First-principles data

Compound & Space group & System & Method & Remark & Result & measured \\
\hline
alpha-CF4 & C2/c & +1.5% biaxial strain in the (001) plane & evGW0@r2SCAN & - & theoretical minimum vertical band gap 15.22 eV & - \\
C$_{20}$H$_8$O$_2$ & P2$_1$/c & - & RS-DDH & - & theoretical minimum vertical band gap 3.302 eV & - \\
LaFI2 & R3m & - & HSE06+D3 & - & theoretical minimum vertical band gap 3.775 eV; hole effective mass m$_h$* harmonically averaged over directions 0.733 m0 & - \\
Pb$_4$Zn$_4$Se$_2$Te$_3$S$_3$ & Pm & in the Pb$_4$Sn$_4$Se$_2$Te$_3$S$_3$ lattice & r2SCANh & doubtful: a control may not isolate what it is meant to, or may not be quite as described & theoretical minimum vertical band gap 1.285 eV & - \\
Ag$_3$P$_{11}$ & Cm & ε$_{biax}$ = -1.5% in the (001) plane & PBEsol & - & theoretical minimum vertical band gap 1.131 eV & - \\
BaSrTl$_4$S$_4$ & P2/m & - & N12 & - & theoretical minimum vertical band gap 1.664 eV & - \\
Sn4Se3Te & Pm & - & HSE06 & - & theoretical minimum vertical band gap 1.110 eV & - \\
C$_{26}$H$_{18}$N$_4$Ni & Cmc2$_1$ & under 2 GPa pressure & TASK & - & theoretical minimum vertical band gap 1.598 eV & - \\
Zn$_2$SnSe$_4$ & I$\bar{4}$2m & - & evGW0@PBEsol & - & theoretical minimum vertical band gap 1.808 eV & - \\
PbHg$_2$S$_3$ & P3m1 & - & HSE06 & - & theoretical minimum vertical band gap 1.297 eV & - \\
C$_7$H$_3$IN$_4$ & P2$_1$ & under 1.5 GPa pressure & RS-DDH & - & theoretical minimum vertical band gap 4.406 eV & - \\
NaInGeS4 & I-4 & - & HSE06 & - & theoretical minimum vertical band gap 3.691 eV & - \\
Cd$_2$Al$_2$SiGeO$_8$F$_2$ & C2 & -1.6% [010] uniaxial strain & DSH & - & theoretical minimum vertical band gap 6.305 eV & - \\
MgAgCl$_3$ & P$\bar{3}$1m & - & HSE06 & doubtful: it relaxed to a cell whose proportions differ from the given one's by over 8% & theoretical minimum vertical band gap 4.711 eV; structural energy difference relative to the R$\bar{3}$ form 10.38 meV per atom & - \\
Cu2ScAlSe4 & Aem2 & - & AM05 & - & theoretical minimum vertical band gap 0.369 eV & - \\
C$_4$H$_6$N$_6$Se$_3$ & C2/c & - & HSE06+D3(BJ) & - & theoretical minimum vertical band gap 2.043 eV; hole effective mass m$_h$* harmonically averaged over directions 1.804 m0 & - \\
ordered TlBr$_{0.8}$I$_{0.2}$ & C2/m & - & DD-PBE0 & - & theoretical minimum vertical band gap 3.167 eV & - \\
C$_{12}$H$_{14}$N$_4$O$_6$Zn & P$\bar{1}$ & - & SG4 & - & theoretical minimum vertical band gap 2.395 eV & - \\
Al2SSe2 & I41md & -3.6% uniaxial strain along [110], other dimensions held & rSCAN & - & theoretical minimum vertical band gap 2.975 eV & - \\
α-As$_2$Te$_3$ & - & ε$_{biax}$ = -1.6% in the (100) plane & HSE06+D3 & - & theoretical minimum vertical band gap 0.864 eV; strain energy 3.881 meV per atom; ⟨σ$_∥$⟩ (tension positive) -1.387 GPa & unstrained As2Te3 (monoclinic, C2/m): band gap 1.0 eV (0 K) \\
C$_{12}$H$_{12}$N$_2$Se$_2$ & P$\bar{1}$ & under 3 GPa pressure & HISS+SOC & - & theoretical minimum vertical band gap 3.238 eV & - \\
LaSc$_6$InN$_8$ & C2/m & - & HSE06 & - & theoretical minimum vertical band gap 0.661 eV & - \\
Rb$_3$VCO$_8$ & Cm & - & DD-r2SCANH & - & theoretical minimum vertical band gap 6.721 eV & - \\
CaPO$_3$ & R$\bar{3}$ & - & HSE06 & - & theoretical minimum vertical band gap 3.687 eV; hole effective mass m$_h$* harmonically averaged over directions 0.890 m0; median energy of optical excitations 8.892 eV & - \\
WMoAs2Br2 & P3m1 & -2% biaxial strain in the (0001) plane & r2SCAN+D3(BJ) & - & theoretical minimum vertical band gap 1.092 eV & - \\
rhombohedral BiFeO3 & R3c & +5.4% shear strain between [1-100] and [11-20] & r2SCAN & - & theoretical minimum vertical band gap 1.898 eV & - \\
C$_6$H$_9$N$_3$S$_2$ & P2$_1$ & - & r2SCAN+D3(BJ)-ATM & - & theoretical minimum vertical band gap 2.241 eV & - \\
chalcopyrite AgGaTe$_2$ & - & - & MS0 & - & theoretical minimum vertical band gap 0.430 eV & band gap 1.32 eV \\
LiReO$_4$ & I4$_1$cd & - & PBEsol & - & theoretical minimum vertical band gap 4.361 eV & - \\
Ca2C & Fm-3m & - & HSE06 & - & theoretical minimum vertical band gap 0.846 eV & - \\
ThSF$_2$ & Pmmn & - & DD-r2SCANH & - & theoretical minimum vertical band gap 4.576 eV & - \\
MgCd$_5$Te$_6$ & P3m1 & in the MgZn$_5$Te$_6$ lattice & r2SCAN & - & theoretical minimum vertical band gap 1.937 eV & - \\